With optB86b-vdW, we obtain for perovskite rubidium cobalt trifluoride (remark: in its own antiferromagnetic order) a net magnetic moment μ of 0.00 μB per atom.

With B3LYP, we obtain for CsCeCdSe3 (Cmcm) (remark: in its own antiferromagnetic order) a net magnetic moment μ of 0.00 μB per atom.

With optB88-vdW, we obtain for tetragonal Mn2B (I4/mcm) (remark: in its own antiferromagnetic order) a net magnetic moment μ of 0.00 μB per atom.

With r2SCAN0, we obtain for L12 CoPt3 a net magnetic moment μ of 0.93 μB per atom. Experimentally, it has a saturation moment per atom of 0.7 μB.

With r2SCANh, we obtain for chalcopyrite copper iron disulfide (remark: in its own antiferromagnetic order) a net magnetic moment μ of 0.00 μB per atom.

With PBE0, we obtain for zircon-type yttrium chromate(V) (remark: in its own antiferromagnetic order) a net magnetic moment μ of 0.00 μB per atom.

Calculations on C14 HfMn2 with r2SCAN (remark: in a magnetic state that probably isn't this functional's lowest, since another run in it finds one of lower formation energy) yield a net magnetic moment μ of 0.39 μB per atom.

With SCAN, we obtain for rhombohedral chromium trifluoride (R-3c) (remark: in its own antiferromagnetic order) a net magnetic moment μ of 0.00 μB per atom.